Calculations on BaFeO₃ (space group C2/c) with r2SCAN+U yield a net spin moment of 0.00 Bohr magnetons per atom. Experimentally, BaFeO3 (cubic perovskite, Pm-3m) has a saturation moment per atom of 0.7 μB (powder, in a saturating field, magnetisation).
Calculations on YbAu (space group Pm3̄m) with r2SCAN meta-GGA yield a net spin moment of 0.00 Bohr magnetons per atom.